{"compound": "RuWCN", "space_group": "P-6m2, no. 187", "system": "at 12 GPa", "method": "DFT (PBEsol)", "calculated E_gap [eV]": 0.00}
{"compound": "ordered InTe0.5Se0.5", "system": "2D sheet, -2% in-plane uniaxial strain perpendicular to the shortest lattice vector", "method": "SevenNet-l3i5 (machine-learned potential)", "strain energy [meV per atom]": 1.597, "uniaxial stress as force per unit width (positive for tension) [N/m]": -0.656}
{"compound": "HfTe2", "space_group": "P-3m1", "method": "optB88-vdW", "lowest ω_opt(Γ) (< 0 if imaginary) [cm^-1]": 95.52}
{"compound": "Y2LuScO6", "space_group": "R3, no. 146", "system": "R3 ordering, 23% unlike pairs", "method": "DFT (PBE)", "cell volume per atom [Å³ per atom]": 13.7}
{"compound": "Mg2PtLi", "space_group": "P63/mmc, no. 194", "method": "PET-OMAD-S (machine-learned potential)", "bulk modulus K [GPa]": 64}
{"compound": "MgGa3", "space_group": "Pm-3m, no. 221", "method": "BLYP", "second-order elastic constant C44 [GPa]": 2.33, "VRH Poisson's ratio": 0.445, "aggregate compressional wave velocity VP [km s⁻¹]": 2.841, "polycrystalline transverse sound velocity [km s⁻¹]": 0.897, "Debye temperature from elastic constants [K]": 110.6}
{"compound": "Li3PbGaTe4", "space_group": "P-43m, no. 215", "method": "HSE06 hybrid DFT", "calculated E_gap [eV]": 1.05}
{"compound": "InSbSe2Te", "space_group": "R3m, no. 160", "method": "r²SCAN+D3(BJ)", "remark": "doubtful: it includes the strain energy of another functional's geometry", "formation energy per atom [eV per atom]": -0.37}
{"compound": "Cs2MnHgF6", "space_group": "I4/mmm, no. 139", "method": "PBE+U", "formation energy per atom [eV per atom]": -2.64}
{"compound": "Fe3Sn", "space_group": "Fm-3m, no. 225", "method": "DFT (PBEsol)", "bulk modulus K [GPa]": 172}
{"compound": "TaAl", "space_group": "Cmmm", "method": "WC", "remark": "doubtful", "mean carrier speed at the Fermi energy [10⁵ m/s]": 5.696}
{"compound": "Ag3Ni3CrO8", "space_group": "R-3m", "method": "PBE+U", "largest local spin magnetic moment μ_spin [μB]": 2.810}
{"compound": "α-quartz SiO2", "space_group": "P3221, no. 154", "system": "+2% [0001] uniaxial strain", "experimental value": "unstrained SiO2 (P3121): volume = 12.58 Å³/atom (diffraction)", "method": "rigid-ion Morse (force field)", "cell volume per atom [Å³ per atom]": 12.9}
{"compound": "CsVI3", "space_group": "P63/mmc, no. 194", "system": "spin-paired calculation", "method": "revPBE", "calculated E_gap [eV]": 0.00}
{"compound": "GaB3N2P2", "space_group": "Cm, no. 8", "system": "(001) biaxial strain, ε = +1%", "method": "PBE+D3(BJ)", "lattice parameter a [Å]": 12.16, "b [Å]": 2.915, "lattice parameter c [Å]": 10.06, "calculated density [g cm⁻³]": 3.584, "avg. NN distance rNN [Å]": 1.679, "minimum distance from B to its nearest neighbors [Å]": 1.408}
{"compound": "InAlO3", "space_group": "Pm-3m, no. 221", "method": "DFT (PBE)", "bulk modulus K [GPa]": 177}